DFT results

With r²SCAN, we obtain for Pt4Y3La2 [P21/c] a calculated density of 9.95 g/cm³, an energy above the convex hull of competing phases of -8 meV/atom, a cohesive energy (E_coh) of 5.98 eV atom⁻¹ and a DOS at the Fermi level of 0.77 per eV per atom.
With r2SCAN+U, we obtain for CrNa2F4 [P21/c] a bulk modulus B0 of 51 GPa.
Calculations on Ga2BaSiSe6 [P1] with r²SCAN yield a magnetization M of 0.00 μ_B/atom.
With HSE, we obtain for indium titanate (In2TiO5) [Pnma] a minimum vertical separation between the two lowest conduction bands near the CBM (HSE06, up to 5 eV) of 0.79 eV.
With the study of doping limits (r2SCAN, against HSE06's band edges), we obtain for HgAs2O6 [P-31m] an n-type doping limit below the conduction band minimum of -0.65 eV and a p-type Fermi-level pinning energy above the valence-band maximum of 1.10 eV.
With r²SCAN, we obtain for ordered Cd0.5Zn0.5Se [P-4m2] a calculated lowest direct bandgap of 1.29 eV. When Cd0.5Zn0.5Se (alloy, F-43m) is measured, the band gap is 2.1 eV (experimental value quoted from Adachi's 2009 compilation).
Calculations on Sc2InC [P63/mmc] with r²SCAN yield a shear modulus of elasticity of 60 GPa and a Young modulus of 148 GPa.
Calculations on Sn2Ag3La [C2/m] with r2SCAN+rVV10 yield a shear modulus of elasticity of 29 GPa and a Young modulus of 76 GPa.